DFT results

r2SCAN meta-GGA predicts that AlCZr$_{2}$ (R3m, #160) (constrained to the Ti$_{2}$AlC lattice) (remark: without LO-TO splitting) has a highest optical phonon frequency at Γ of 688 cm⁻¹.

HSE06 hybrid DFT gives Zn2Mg2SeTe3 (R3m) (+2% uniaxial strain along [11-20]) (remark: without LO-TO splitting) a highest optical phonon frequency at Γ of 288 cm⁻¹.

As measured, unstrained InSb (F-43m) has a highest zone-centre phonon of 179.5 cm⁻¹ (300 K, THz-TDS and far-FTIR reflectivity). r2SCAN meta-GGA gives wurtzite indium monoantimonide (-3% biaxial strain parallel to (0001)) (remark: without LO-TO splitting) a highest optical phonon frequency at Γ of 187 cm⁻¹.

DFT (PBEsol) gives AsB$_{4}$N$_{2}$P (R3m, #160) (+2.4% axial strain along [11-20] at fixed cross-section) (remark: without LO-TO splitting) a highest optical phonon frequency at Γ of 1063 cm⁻¹.

DFT (PBEsol) predicts that CsLa$_{2}$NaO$_{4}$ (P-6m2, #187) (remark: without LO-TO splitting) has a highest optical phonon frequency at Γ of 434 cm⁻¹.

r2SCAN meta-GGA predicts that Ga3BP4 (R3m) (+2% uniaxial strain along [0001]) (remark: without LO-TO splitting) has a highest optical phonon frequency at Γ of 701 cm⁻¹.

r2SCAN meta-GGA gives Sr2Ca2SbBiO (I4mm) (-1% uniaxial strain along [001]) (remark: without LO-TO splitting) a highest optical phonon frequency at Γ of 300 cm⁻¹.

HSE06 hybrid DFT predicts that AuCuGa$_{2}$O$_{4}$ (P-6m2, #187) (under 16 GPa pressure) (remark: without LO-TO splitting) has a highest optical phonon frequency at Γ of 825 cm⁻¹.

r2SCAN meta-GGA gives NbO$_{5}$V (Pmn2$_{1}$, #31) (+2.4% biaxial strain parallel to (001), zero out-of-plane strain) (remark: without LO-TO splitting) a highest optical phonon frequency at Γ of 998 cm⁻¹.

MACE-MPA-0 (machine-learned potential) gives Ba$_{2}$O$_{6}$SnTa (P4/mmm, #123) (remark: without LO-TO splitting) a highest optical phonon frequency at Γ of 554 cm⁻¹.

rVV10 predicts that MoS$_{4}$Te (P2/m, #10) (+1% biaxial strain parallel to (100)) (remark: doubtful: it relaxed to a cell whose proportions differ from the given one's by over 8%; without LO-TO splitting) has a highest optical phonon frequency at Γ of 295 cm⁻¹.

PET-OMat-S (machine-learned potential) predicts that Ti5Cr (P4/mmm) (remark: without LO-TO splitting) has a highest optical phonon frequency at Γ of 244 cm⁻¹.

HSE06 hybrid DFT predicts that BIr$_{2}$NiSc (P4/mmm, #123) (remark: without LO-TO splitting) has a highest optical phonon frequency at Γ of 646 cm⁻¹.

r2SCAN meta-GGA predicts that NaCaLuH6 (P-6) (remark: without LO-TO splitting) has a highest optical phonon frequency at Γ of 1256 cm⁻¹.

PET-OMat-S (machine-learned potential) predicts that half-Heusler CoMnTe (+3% axial strain along [111] at fixed cross-section) (remark: without LO-TO splitting) has a highest optical phonon frequency at Γ of 219 cm⁻¹.

CHGNet 0.3.0 (machine-learned potential) predicts that Mg$_{2}$ScSn (P4/mmm, #123) (-1.2% biaxial strain parallel to (001)) (remark: without LO-TO splitting) has a highest optical phonon frequency at Γ of 142 cm⁻¹.

r2SCAN meta-GGA gives PbSiGe2 (C2/m) (on the lattice of SnSiGe2) (remark: without LO-TO splitting) a highest optical phonon frequency at Γ of 397 cm⁻¹.

DFT (PBEsol) gives Al$_{5}$As$_{3}$N$_{2}$ (I-4m2, #119) (constrained to the Ga$_{5}$N$_{2}$As$_{3}$ lattice) (remark: without LO-TO splitting) a highest optical phonon frequency at Γ of 542 cm⁻¹.

r2SCAN meta-GGA gives Ca$_{3}$O$_{4}$Zn (Pm, #6) (remark: without LO-TO splitting) a highest optical phonon frequency at Γ of 519 cm⁻¹.

r2SCAN meta-GGA gives AuIn$_{2}$ (Fm-3m, #225) (-0.5% biaxial strain parallel to (110)) (remark: without LO-TO splitting) a highest optical phonon frequency at Γ of 120 cm⁻¹.

BEEF-vdW predicts that Al$_{2}$Ge (P-3m1, #164) (remark: without LO-TO splitting) has a highest optical phonon frequency at Γ of 226 cm⁻¹.

Experiment gives TiO2 (C2/m) a highest zone-centre phonon of 857 cm⁻¹ (nanostructure, Raman spectroscopy). PET-OMAD-S (machine-learned potential) predicts that titanium(IV) oxide(B) (C2/m, #12) (remark: without LO-TO splitting) has a highest optical phonon frequency at Γ of 825 cm⁻¹.

HSE06 hybrid DFT predicts that Ag$_{8}$Al (I4/mmm, #139) (remark: without LO-TO splitting) has a highest optical phonon frequency at Γ of 183 cm⁻¹.

r2SCAN meta-GGA predicts that Heusler AlCo$_{2}$Ta (-2.25% biaxial strain parallel to (001), zero out-of-plane strain) (remark: without LO-TO splitting) has a highest optical phonon frequency at Γ of 356 cm⁻¹.

DFT (PBEsol) gives AsAuBa$_{2}$ (Fm-3m, #225) (remark: without LO-TO splitting) a highest optical phonon frequency at Γ of 107 cm⁻¹.

HSE06 hybrid DFT gives BCoPtY$_{2}$ (P4/mmm, #123) (-1.5% biaxial strain parallel to (110)) (remark: without LO-TO splitting) a highest optical phonon frequency at Γ of 766 cm⁻¹.

BLYP predicts that CsRbCa₂Sb₂ (No. 99) (remark: without LO-TO splitting) has a highest optical phonon frequency at Γ of 175 cm⁻¹.

DFT (PBEsol) predicts that MgSTe$_{4}$Zn$_{4}$ (I-4, #82) (remark: without LO-TO splitting) has a highest optical phonon frequency at Γ of 284 cm⁻¹.

r2SCAN meta-GGA gives Ca$_{2}$Cl$_{6}$InNa (R3, #146) (remark: without LO-TO splitting) a highest optical phonon frequency at Γ of 254 cm⁻¹.

DFT (PBEsol) gives Ca$_{2}$Cs$_{4}$STe$_{3}$ (Cm, #8) (remark: without LO-TO splitting) a highest optical phonon frequency at Γ of 278 cm⁻¹.

DFT (PBEsol) gives Au$_{5}$F$_{8}$In (I-4, #82) (constrained to the Ag$_{5}$InF$_{8}$ lattice) (remark: without LO-TO splitting) a highest optical phonon frequency at Γ of 493 cm⁻¹.

PET-OMat-S (machine-learned potential) predicts that Mn4GaAl (Cmmm) (remark: without LO-TO splitting) has a highest optical phonon frequency at Γ of 367 cm⁻¹.